[r2SCAN] Hf₃Mn₂S₈ [C2/m, #12], at 300 K: phononic part of the thermal conductivity for heat flow along the crystallographic a axis = 2.6 W/mK, lattice thermal conductivity along the b axis = 3.6 W/mK, lattice thermal conductivity along [001] = 4.2 W/mK
[r2SCAN+rVV10] HgMg₂Se₃ [Cc, #9], at 300 K: median free path ℓ of the phonons that carry heat = 21 nm, median phonon group velocity (heat-carrying modes) = 1.5 km/s, median lifetime of heat-carrying phonons = 15 ps
[r2SCAN+U] Mo₂LaSrO₈ [I4̄, #82], at 600 K: grain-interior phonon thermal conductivity parallel to a at 100 nm grain size = 1.7 W/mK, lattice thermal conductivity κL of an individual 100 nm crystallite along the b axis = 1.7 W/mK, c-axis κph within one 100 nm crystallite = 1.5 W/mK
[r2SCAN+U] brannerite Ti₂UO₆: atomic volume = 12.6 Å³ per atom; vs observed: volume = 12.45 Å³/atom (diffraction)
[r2SCAN with spin–orbit coupling] CdSiAsP [Cc, #9], negative charge carriers (e⁻): (S²σ/τ)_max at room temperature subject to abs(S) ≥ 100 μV/K = 2.7 ×10¹⁰ W/(m K² s), (S²σ/τ)_max at T = 600 K subject to abs(S) ≥ 100 μV/K = 43 ×10¹⁰ W/(m K² s)
[HSE06 with spin–orbit coupling] SnAgY [P6₃mc, #186], positive charge carriers (holes): Seebeck coefficient (1e+18 cm⁻³ doping, 300 K) = -13 μV/K, Seebeck coefficient (1e+19 cm⁻³ doping, 300 K) = -13 μV/K, Seebeck coefficient (1e+20 cm⁻³ doping, 300 K) = -12 μV/K, Seebeck coefficient (1e+21 cm⁻³ doping, 300 K) = 11 μV/K
[r2SCAN and r2SCAN+rVV10] TlErS2 [R-3m]: static relative permittivity = 22.0
[r2SCAN] Sr6Nb2O11 [P1]: wavenumber ν̃ of the most intense IR line = 582 cm⁻¹, highest infrared intensity among the vibrational modes = 1352 km/mol, total intensity of the IR-active modes = 16649 km/mol, highest LO frequency of the IR-active modes = 784 cm⁻¹
[r2SCAN] Ti2O(PO4)2 [P-1]: formation energy = -2.81 eV per atom
[r2SCAN] gamma-magnesium orthogermanate: clamped-ion dielectric permittivity ε(∞) = 3.17, lattice contribution to the static dielectric constant = 4.86, real part of the refractive index = 1.78, birefringence = 0.000, reflectance R (hν < Eg) = 0.079, clamped-ion polarisability = 7.03 Å³ per formula unit; vs observed: refractive index = 1.768 (spinel, at 589 nm)
[r2SCAN] CdCN₃H₆I₃ [Cc, #9] (remark: signs depend on the cell's orientation): SHG coefficient d33 = -3.78 pm/V, SHG coefficient d32 = 1.88 pm/V, SHG coefficient d31 = 1.78 pm/V, SHG coefficient d11 = 1.76 pm/V, SHG coefficient d13 = -1.48 pm/V, SHG coefficient d12 = 1.17 pm/V
[HSE06] AgScSe2 [P-3m1]: clamped-ion dielectric permittivity ε(∞) = 8.91, real part of the refractive index = 2.98, birefringence = 0.058, reflectance R (hν < Eg) = 0.248, clamped-ion polarisability = 15.1 Å³ per formula unit